First-principles data

When an isolated sheet of monoclinic W₂MoS₆ (tungsten molybdenum sulfide) (#8) (layer count 1) is calculated with PET-MAD-S 1.6+D3(BJ) (machine-learned potential), the cleavage energy is 0.50 J/m2.
When the (010) surface of Ni2GeSi (Pmc21) (17.2 Å film) is calculated with DFT (PBE), the surface energy is 1.88 J/m2.
When monoclinic hafnium zirconate (#14) is calculated with DFT-LDA (remark: doubtful: it includes the strain energy of another functional's geometry), the formation energy is -3.90 eV/atom.
When V_N (q = 0) (site 3 of 16) in triclinic Si₉Ge₃N₁₆ (#1) (28-atom cell, μ_i = μ_i(pure element)) is calculated with PET-OMat-S+D3(BJ) (machine-learned potential), the formation energy is 5.37 eV.
When tetragonal intermetallic In₃Ga₂ (100) (#139) (film thickness 6.9 Å) is calculated with DFT (PBE), the surface energy is 0.36 J/m2.
We ran DFT (PBEsol) on monoclinic La₂Cl₃Br₃ (#6) and found that its mean electronic relative permittivity is 4.300.
We ran DFT (PBE) on Sn_In (site 2 of 6) in monoclinic In₈TeSeS₆ (#8) (6.25% Sn-doped) and found that its calculated widest gap near the Fermi level is 0.542 eV and its calculated gap between filled and empty levels is 0.000 eV.
When rhombohedral TiNiSi₄ (titanium nickel silicide) (#166) is calculated with DFT (PBE), the volume is 14.9 Å³/atom.
We ran DFT (PBEsol) on monoclinic ScBr₂Cl (#6) and found that its elastic Debye temperature is 150.6 K.
We ran DFT-LDA on the (110) surface of InN (F-43m) (7.1 Å film) and found that its ionization potential is 5.61 eV.
We ran DFT (PBEsol) on V_C (q = 0) (next to 2 Nb and 2 Si) in tetragonal NbSi₂C₃ (#119) (30 atoms per supercell) (remark: doubtful) and found that its density of states within about 0.4 eV of the Fermi level is 0.302 states/eV per atom.
Measurements on WS2 (R3m) find an ionisation energy of 5.74 eV (film, 1 layer). When a sheet of 3R-WS2 (R3m) (1 layer) is calculated with HSE06@PBE, the ionization potential is 5.87 eV.
When a (010)-oriented surface of monoclinic HfMoAs₄ (hafnium molybdenum arsenide) (#8) (film thickness 8.4 Å) is calculated with optB88-vdW (remark: doubtful: it includes the strain energy of another functional's geometry), the surface energy is 1.56 J/m2.
We ran rev-vdW-DF2 on an isolated sheet of rhombohedral SnSb₂Te₄ (#166) (layer count 1) and found that its cleavage energy is 0.33 J/m2.
When MoWS3Se (P3m1) is calculated with PBE+D3(BJ), the lattice constant a is 3.182 Å and the lattice constant c is 24.53 Å.
When Si_Sn (q = 0) in monoclinic Sn₂GeSiO₈ (#12) (36 atoms per supercell) is calculated with DFT (PBE), the mean outward shift of the defect site's first shell of neighbours is -0.197 Å and the largest shift of a host atom is 0.237 Å.